Benchmark for CdI2-type FeBr2 (P-3m1)

Formation energy
- calculated, rVV10: -0.665 eV/atom
- calculated, DFT-PBE: -0.433 eV/atom
- calculated, vdW-DF: -0.814 eV/atom
- calculated, r²SCAN+rVV10: -0.7 eV/atom
- calculated, rev-vdW-DF2: -0.637 eV/atom
- measured: -57.15 kcal/mol, or -0.8261 eV/atom (formation enthalpy, 298 K)
- measured: -251.1 kJ/mol, or -0.8675 eV/atom (formation enthalpy, CdI2 type)

Bulk modulus
- calculated, rev-vdW-DF2: 23.89 GPa
- measured: 21.7 GPa

Net moment
- calculated, RPBE: 1.333 μB/atom
- calculated, rev-vdW-DF2: 1.333 μB/atom
- calculated, LDA (VWN): 1.333 μB/atom
- calculated, DFT (LDA): 1.333 μB/atom
- calculated, r²SCAN+rVV10: 1.333 μB/atom
- calculated, LAK: 1.333 μB/atom
- calculated, DFT-PBE: 1.333 μB/atom
- calculated, DFT-PBEsol: 1.333 μB/atom
- calculated, rVV10: 1.333 μB/atom
- calculated, PW91: 1.333 μB/atom
- calculated, vdW-DF: 1.333 μB/atom
- calculated, DFT-HSE06: 1.333 μB/atom
- calculated, HSEsol: 1.333 μB/atom
- calculated, DFT-r2SCAN: 1.333 μB/atom
- measured: 1.416 μB (saturation moment per atom, in a saturating field, 4.2 K, magnetization above the metamagnetic transition at 3.15 T)

Density
- calculated, rVV10: 4.769 g/cm³
- calculated, r²SCAN+rVV10: 4.79 g/cm³
- calculated, DFT-PBE: 4.13 g/cm³
- calculated, rev-vdW-DF2: 4.93 g/cm³
- measured: 4.6 g/cm³
- measured: 4.636 g/cm³ (298 K)

Lattice constant c
- calculated, rVV10: 6.176 Å
- calculated, r²SCAN+rVV10: 6.192 Å
- calculated, rev-vdW-DF2: 6.214 Å
- measured: 6.17 Å (CdI2 type)
- measured: 6.223 Å (CdI2 type)
- measured: 6.171 Å (CdI2 type)